| formula | space group | case | theory | remark | result | measured |
|---|---|---|---|---|---|---|
| B2CdHfO6 | #148 | at 4.5 gigapascals | SevenNet-0 (machine-learned potential) | - | volume per atom 11 A^3/atom | - |
| CsI | Fm-3m | +3% biaxial strain in the (001) plane | DFT (PBE) | - | E(ε) − E(0) 6.107 meV/atom; average in-plane stress (tensile positive) 0.502 GPa | - |
| Hf2NbTiO8 | P-42m | +1.5% biaxial strain in the (001) plane | DFT (PBEsol) | doubtful: the cells may be in different spin or electronic states, so their differences needn't come from the stated change | cell parameter along the c axis 4.901 Å; density 8.125 g/cm3; average nearest-neighbor distance ⟨dNN⟩ 1.960 Å; d_min(Ti–first shell) 1.875 Å; distance from titanium to the furthest atom in its first coordination sphere 1.875 Å; perpendicular strain ε⊥ along the (001) normal -1.234 % | - |
| ordered In0.5Ga0.25Al0.25N | #156 | +1.5% (11-20) biaxial strain | DFT (PBE) | - | perpendicular strain ε⊥ along the (11-20) normal -1.026 % | - |
| O25P6Si5 | #148 | (0001) plane strained biaxially by +3.6%, remaining dimensions unchanged | DFT (PBE) | - | average in-plane stress (tensile positive) 6.115 GPa | - |
| CdNi2Si | #194 | - | SevenNet-l3i5 (machine-learned potential) | - | elastic modulus C44 54.84 GPa; ν (Hill average) 0.312; isotropic aggregate VP 4.844 km/s; isotropic aggregate VS 2.534 km/s; θD from elastic constants 350.1 K | - |
| ScAlO3 (scandium aluminate) | #167 | - | DFT (PBE) | - | computed direct band gap 3.958 eV | - |
| fluorite magnesium fluoride | #225 | - | vdW-DF-cx | without LO-TO splitting | highest phonon wavenumber at q = 0 (without LO–TO splitting) 395 cm-1 | MgF2 (rutile, P42/mnm): highest zone-centre phonon = 511.2 cm⁻¹ (single crystal, 300 K, Raman spectroscopy) |
| HfSe4Sn | - | two-dimensional (2D) nanosheet | HSE06 hybrid DFT | doubtful: the step to a band edge, which was taken from another method's bands, may not hold here | E_vac − E_VBM 6.2 eV | - |
| ScTaO4 (scandium tantalate) | #115 | - | DFT (PBEsol) | doubtful | electron effective mass 0.64 m_e | - |
| AlAsB3N3 | #156 | at 1 gigapascals | GFN1-xTB (tight binding) | - | volume per atom 11 A^3/atom | - |
| GeIr2Si2 | #139 | +0.75% (001) biaxial strain | DFT (PBEsol) | - | N(E) within ~0.2 eV of EF 0.393 states/eV per atom; E(ε) − E(0) 1.711 meV/atom; average in-plane stress (tensile positive) 2.352 GPa | - |